{"compound": "V2CAl", "space_group": "R-3m", "system": "on the lattice of V2CSn", "method": "PBEsol", "computed VBM–CBM gap [eV]": 0.00, "experiment": "unstrained V2CAl (MAX phase, P63/mmc): band gap 0 eV (a metal, no gap)"}
{"compound": "In3Sc", "space_group": "#139", "method": "MACE-MPA-0 (machine-learned potential)", "cell volume per atom [Å³ per atom]": 23.4, "experiment": "In3Sc (Pm-3m): volume 22.18 Å³/atom (diffraction)"}
{"compound": "Zn3Cd3S2Te4", "space_group": "#8", "system": "+1.5% biaxial strain in the (001) plane", "method": "HSE06", "remark": "without LO-TO splitting", "highest Γ-point phonon frequency [cm^-1]": 268}
{"compound": "Ta2WCo", "space_group": "Fm-3m", "method": "r2SCAN", "ρ_calc [g/cm³]": 15.93, "average nearest-neighbour interatomic distance [Å]": 2.735, "unit-cell edge length a [Å]": 6.317, "average of the 8 shortest interatomic distances from the Co site [Å]": 2.735}